crystal, symmetry, case, experimental value, functional, cell volume per atom [Å³/atom]
ordered In0.6Ga0.4P, #119, -, -, LAK, 24.3
MnFeCo3Ni3, P-4m2, at 6 GPa, -, DFT (PBEsol), 10.3
Li4NiPdAs4 (lithium nickel palladium arsenide), #12, -0.5% equibiaxial strain in (001), -, DFT (PBEsol), 16.9
Ga7InSe4S4, #8, -1% strain applied along the [010] axis, -, PBE+D3, 24.3
HfZrSnS6 (hafnium zirconium tin sulfide), #156, +0.75% equibiaxial strain in (0001), -, PBE+D3(BJ), 22.2
SnPbSSe, #187, -, -, r2SCAN+rVV10, 35.6
Pb2NbSnO6 (lead niobium tin oxide), #123, -, -, DFT-LDA, 13.2
Sr2CaTi3O9 (strontium calcium titanium oxide), #65, -2% strain applied along the [010] axis, -, rigid-ion Morse (force field), 11.7
ordered Hf0.8Zr0.2O2, #12, -, -, MACE-MPA-0 (machine-learned potential), 11.0
ordered MoSe0.75S1.25, #8, -2.4% equibiaxial strain in (100), -, PBE+D3(BJ), 17.5
Sm2Mn2Fe13Al2 intermetallic, #12, -, -, DFT (PBE), 13.5
HfZr2TiO8 (hafnium zirconium titanium oxide), #82, -, -, PET-OMat-S (machine-learned potential), 11.2
NbZr3C2Ge2, Cmm2, -, -, DFT (r2SCAN), 20.3
ZrHf3Si4S4, #107, -1.6% equibiaxial strain in (100), -, DFT (PBE), 16.5
Al10P8SbAs, #6, -, -, GFN1-xTB (tight binding), 21.8
In2NP, P3m1, -, -, AM05, 20.6
NaLiCrO4 (sodium lithium chromium oxide), #63, -, -, optB88-vdW, 12.7
Sn2SSe, Pmn21, -, -, DFT-LDA, 24.3
In2PBr, #31, +1.5% strain applied along the [100] axis, -, PBE+D3(BJ), 29.7
NiSi2, Fm-3m, +1.5% uniaxial strain along [001], unstrained NiSi2 (Fm-3m): volume 13.17 Å³/atom (diffraction), PET-MAD-S 1.6 (machine-learned potential), 13.0
ordered InP0.5As0.5, #115, -, -, SCAN, 26.9
IrPdGe2 (iridium palladium germanide), #4, -, -, PET-OMat-S (machine-learned potential), 15.5
ordered Zn0.5Cd0.5O, #123, +3.6% equibiaxial strain in (100), -, rev-vdW-DF2+U, 12.0
AuCuSn2 intermetallic, #164, -2.4% equibiaxial strain in (10-10), -, PET-MAD-S 1.6 (machine-learned potential), 20.3